monoclinic HfNb₂S₉ (#11) was studied in rVV10, where its V/N equals 19 Å^3/atom.

Li2BaSiSe4 (I-42m) was studied in r2SCAN+rVV10, where its rigidity modulus equals 21 GPa and its elastic modulus equals 53 GPa.

Within HSE06, rhombohedral LiScTe₄Tl₂Zn (#160) is found to have a calculated smallest direct gap of 1.34 eV.

monoclinic Al₂O₅Ti (#15) was studied in r²SCAN, where its static k value equals 41.

hexagonal AlNbO₃ (#187) was studied in r2SCAN+rVV10, where its bulk modulus B equals 252 GPa.

Within r2SCANh, of the electrons alone, at long wavelengths, tetragonal ordered Ge₀.₇₅Si₀.₂₅ (#115) is found to have an optical anisotropy Δn of 0.005 and an index of refraction (n) of 3.683.

Within r2SCAN+rVV10, trigonal AlGaIn₂SiTe₄ (#164) is found to have a formation energy per atom of -0.4 eV per atom.

La4O3N (Pm-3m) was studied in r²SCAN, where its bulk modulus B equals 134 GPa.

The (01-15) surface of Na4F (R-3m) was studied in r²SCAN, where its work function φ equals 2.7 eV.

orthorhombic Al₄CrSi₂ (#63) was studied in r²SCAN, where its net magnetic moment μ equals 0.0 μB/atom.

monoclinic ReSSe (#15) was studied in HSE06, where its calculated E_gap equals 1.9 eV. Measurements on ReSSe (alloy, P-1) find an optical gap of 1.39 eV (exciton peak in optical absorption).

Within r2SCAN+rVV10, monoclinic RhTe₃ (#14) is found to have a net magnetic moment μ of 0.0 μB/atom.